DFT results

With LDA, we obtain for a (11$\bar{2}$0)-oriented surface of CSi$_8$Sn (R3m) (3.8-Å-thick slab) (remark: doubtful: it includes the strain energy of another functional's geometry) a specific surface energy of 0.82 J/m2.
With HISS, we obtain for a (010)-oriented surface of Cd$_5$Se$_3$Te$_2$ (R3m) (8.8-Å-thick slab) a calculated energy gap of 2.43 eV. Experimentally, CdSe0.6Te0.4 (hexagonal, P63mc) has a band gap of 1.55 eV (film, optical absorption).
With r²SCAN, we obtain for Co$_4$Sn$_6$Y (I$\bar{4}$2m) a DOS within ~0.4 eV of E$_F$ of 0.543 states/eV per atom.
Calculations on TaTi2Nb12 (I4/m) with r²SCAN yield a volume per atom of 17.9 Å3/atom.